Calculated properties

Heusler VFe2Si by PET-OMat-S (machine-learned potential) => volume 11.1 Å³ per atom; vs lab value: volume = 11.15 Å³/atom (diffraction)
In3GaTeSe3 [P3m1, #156], -1.2% uniaxial strain along [1-100] by PBE+D3(BJ) => lattice constant a 4.010 Å, lattice constant c 16.67 Å, density 5.529 g/cm³, mean distance to the nearest neighbour 2.642 Å, shortest distance from In to its first shell of neighbours 2.618 Å, longest distance from In to its first shell of neighbours 2.798 Å
hafnium monophosphide (HfP) [P6_3/mmc, #194] by GGA-PBEsol => density of states within about 0.2 eV of the Fermi level 0.540 states/eV per atom, mean Fermi velocity 4.433 10⁵ m/s
MgZnHgTe3 [Imm2, #44], -2% biaxial strain in the (001) plane by GGA-PBEsol => electron effective mass 0.07 electron masses